Calculated properties

* ClNPt2 (P-4m2, tetragonal): PET-OMat-S (machine-learned potential) V/N 15.8 Å³/atom
* titanium(IV) oxide(B) (C2/m, monoclinic), uniaxial [010] strain of +0.75%: PBEsol a-axis lattice constant 12.14 Å, lattice parameter b 3.762 Å, lattice parameter c 6.525 Å, crystal density 3.722 g/cm3, avg. NN distance rNN 1.855 Å, shortest Ti–neighbor distance in the first coordination shell 1.768 Å; vs measured: TiO2 (C2/m): a = 12.179, b = 3.741, c = 6.525 Å (powder, diffraction, on the paper's own axes); unstrained TiO2 (TiO2(B), monoclinic, C2/m): density 3.73 g/cm³